PET-OMat-S (machine-learned potential) gives Mg (space group I4/mmm) a volume of 22.7 Å³ per atom. In experiments on Mg (P63/mmc), the volume is 23.24 Å³/atom (diffraction).
DFT (PBEsol) predicts that Co3RhSc4 (space group P4/mmm) has a volume of 15.0 Å³ per atom.
PET-OMat-S (machine-learned potential) gives Fe2Ni5Pd5 (space group Pmm2) (Pmm2 order with 38% unlike pairs) a volume of 12.9 Å³ per atom.
MS0 predicts that AsBiMg2O6 (space group R3) has a volume of 11.4 Å³ per atom.
r2SCAN meta-GGA predicts that BrF6Li (space group R-3m) has a volume of 14.9 Å³ per atom.
r2SCAN meta-GGA gives PbS6Zn5 (space group P3m1) a volume of 21.5 Å³ per atom.
SevenNet-l3i5 (machine-learned potential) gives KORbSb2Sc2 (space group I4mm) a volume of 27.3 Å³ per atom.
rVV10 gives C6H6S6 (space group P2_1/c) a volume of 13.3 Å³ per atom. In the lab, it shows a volume of 14.51 Å³/atom (293 K, diffraction).
DFT-LDA predicts that FH5Rb2Sn (space group I4mm) has a volume of 15.5 Å³ per atom.
r2SCAN meta-GGA gives Cu3La3Sb4 (space group I-43d) (+0.75% biaxial strain in the (110) plane) a volume of 24.4 Å³ per atom.
DFT (PBEsol) gives MoO6W (space group P4mm) (-1% biaxial strain in the (001) plane) a volume of 13.8 Å³ per atom.
DFT (PBEsol) predicts that CdF3Tl (space group Pm-3m) (remark: doubtful: two programs disagree under PBEsol) has a volume of 17.1 Å³ per atom.
DFT (PBEsol) gives AlW3 (space group P4/mmm) a volume of 15.4 Å³ per atom.
HSE06 hybrid DFT predicts that thortveitite-type In2O7Si2 has a volume of 12.0 Å³ per atom. When it is measured, the volume is 11.89 Å³/atom (300 K, diffraction).
r2SCAN meta-GGA predicts that BaAl2NbO6 (space group I-42m) (at 2 GPa) has a volume of 10.5 Å³ per atom.
r2SCAN meta-GGA predicts that InNaSe2 (space group I-42d) has a volume of 30.4 Å³ per atom. Experimentally, InNaSe2 (R-3m) has a volume of 23.79 Å³/atom (diffraction).